Calculations on Zr2TiCu3 (P4/mmm) with GGA-PBEsol yield a volume of 15.8 Å³ per atom.
With GLLB-SC, we obtain for POF (P21) (+3.6% uniaxial strain along [001], other dimensions held) an electron effective mass of 1.84 electron masses.
With GW (G0W0@r2SCAN), we obtain for AlGa₂PSe₃ (Cm) a calculated smallest direct gap of 1.975 eV.
With PET-OMAD-S (machine-learned potential), we obtain for In2Sc3GaN6 (Pm) a volume of 11.4 Å³ per atom.
Calculations on Ce₂GeIr (P2₁/m) with SevenNet-0 (machine-learned potential) yield a lowest optical phonon at the zone centre (negative if imaginary) of 51.19 cm⁻¹.
With DFT-LDA, we obtain for MoSeTe (Pmn2₁) a lowest optical phonon at the zone centre (negative if imaginary) of 105.5 cm⁻¹.
Calculations on Ca₂Co₂Mg (Immm) with HSE06 hybrid DFT (remark: doubtful) yield a Poisson's ratio (Hill average) of 0.374, a longitudinal speed of sound in a polycrystal of 3.870 km/s, a transverse speed of sound in a polycrystal of 1.737 km/s and an elastic Debye temperature of 201.6 K.
With GGA-PBEsol, we obtain for CoTe₅ (Cmmm) (remark: doubtful) a density of states within about 0.2 eV of the Fermi level of 0.525 states/eV per atom.
Calculations on Cd₃PbS₄ (Pm-3m) with r2SCAN meta-GGA yield a lattice constant a of 5.596 Å, a density of 6.374 g/cm³ and a mean distance to the nearest neighbour of 2.798 Å.
With SevenNet-l3i5 (machine-learned potential), we obtain for Cu₂InO₄Sc (R-3m) a shear modulus (Hill average) of 37.30 GPa, a Young's modulus (Hill average) of 101.8 GPa, an elastic constant C11 of 163.0 GPa, an elastic constant C12 of 70.60 GPa, an elastic constant C13 of 98.37 GPa and an elastic constant C33 of 348.9 GPa.
With GGA-PBEsol, we obtain for B₃Re (R-3m) a bulk modulus of 297 GPa.
Calculations on In3B2NAs4 (Imm2) with GGA-PBEsol yield a calculated band gap of 0.00 eV.
Calculations on HfSe₈Sn₂W (P3m1) with r2SCAN meta-GGA yield a density of states within about 0.4 eV of the Fermi level of 0.195 states/eV per atom.
Calculations on RuS2 (P63/mmc) with r2SCAN+D3(BJ) yield a volume of 17.7 Å³ per atom. As measured, RuS2 (Pa-3) has a volume of 14.72 Å³/atom (diffraction).
Calculations on Ru₂ScTi₂V₂Zr (P-4m2) with PET-OMat-S (machine-learned potential) yield a volume of 16.6 Å³ per atom.
With HSE06 hybrid DFT, we obtain for Cd₂Pb₃S₈Sn₃ (Pmm2) (+0.5% strain applied along the [100] axis) a calculated smallest direct gap of 0.196 eV.